DFT results

Formula; Space group; Case; Functional; Remark; Volume [Å³ per atom]; experiment
MgSnO₂; Imma, no. 74; -; MACE-MPA-0+D3(BJ) (machine-learned potential); -; 16.2; -
ordered SiS₁.₅Se₀.₅; Fmm2, no. 42; external pressure of 12 GPa; r2SCAN+D3(BJ); -; 15.4; -
ordered SrMn₂Si₁.₅Ge₀.₅; Amm2, no. 38; external pressure of 4 GPa; GGA-PBEsol; -; 16.5; -
SrLa₂SnO₆; R3̄, no. 148; -; r²SCAN; -; 15.7; -
AgCeCu₂; P6₃/mmc, no. 194; -; MACE-MPA-0 (machine-learned potential); -; 19.4; -
SrMoPO2; P4/mmm; at 4 GPa; GGA-PBEsol; -; 14.9; -
A15 Mo₃Al; -; uniaxial strain ε = -2% along [111]; r²SCAN; -; 15.0; -
η-AuSn₄; Ccce, no. 68; -; rSCAN; -; 25.4; AuSn4 (Aea2): volume = 24.84 Å³/atom (diffraction)
CaZr₂Pt₃; P4/mmm, no. 123; -; PET-OMat-S (machine-learned potential); -; 20.4; -
C₁₀H₆O₂; P1̄, no. 2; external pressure of 0.5 GPa; r2SCAN+D3(BJ)-ATM; -; 9.4; -
Ca₂HgO₂Br₂; C2/m, no. 12; -; r²SCAN; -; 21.3; -
Y2ScNi9; R-3m; at 6 GPa; GGA-PBEsol; -; 13.0; -
GaAl₅P₅As; P3m1, no. 156; -; PET-OMat-S (machine-learned potential); -; 21.3; -
TaCrNi₆; Pmm2, no. 25; -; PET-OMat-S (machine-learned potential); -; 11.6; -
Sc6AsP2Sb3; C2/m; -1.5% biaxial strain in the (010) plane; GGA-PBEsol; -; 21.0; -
SrPdIn3Ga; Cm; -1.5% uniaxial strain along [010]; r²SCAN; -; 23.3; -
CrNi₂; Fmmm, no. 69; -; rSCAN; doubtful; 11.1; -
IrCuAl2; Cmme; -; HSE12s+SOC; -; 13.2; -
C₆H₆In₂F₂O₄; P1̄, no. 2; external pressure of 0.5 GPa; HSE06+D3; -; 10.8; -
Ge3Si2C; P3m1; -1.5% uniaxial strain along [0001]; GFN1-xTB (tight binding); -; 19.6; -
SnPtSSe₃; Pm, no. 6; -; BEEF-vdW; -; 25.6; -
SbInF₆; R3̄, no. 148; -; HSE06; doubtful: it relaxed to a cell whose proportions differ from the given one's by over 8%; 18.9; -
AuPb₄P₂; C2/m, no. 12; -; rev-vdW-DF2; -; 29.5; -
C₆H₆N₄O₂; P1̄, no. 2; external pressure of 6 GPa; r2SCAN+D3(BJ)-ATM; doubtful: the cell isn't fully relaxed; 7.6; C6H6N4O2 (P-1) at ambient pressure: volume = 9.31 Å³/atom (153 K, diffraction)
Sc5P4S; I4/mmm; at 9 GPa; GGA-PBEsol; -; 16.6; -
K3Rb3H4F2; C2; -; r²SCAN; -; 23.1; -
MoCu; Pmma; -; r²SCAN; -; 13.6; -
Sc₃Pt₂Ga; Immm, no. 71; -; SevenNet-0 (machine-learned potential); -; 19.1; -
K₂MgCl₂I₂; I4/mmm, no. 139; external pressure of 0.5 GPa; MACE-MPA-0 (machine-learned potential); -; 32.4; -
C₃H₅NO₂; P1̄, no. 2; -; r2SCAN+D3(BJ); -; 8.2; -
K2CdSnI6; R3; -; AM05; -; 43.0; -
ZrNbW₄Cr₂N₄; I4mm, no. 107; uniaxial strain ε = +1.2% along [001]; PET-MAD-S 1.6 (machine-learned potential); -; 11.8; -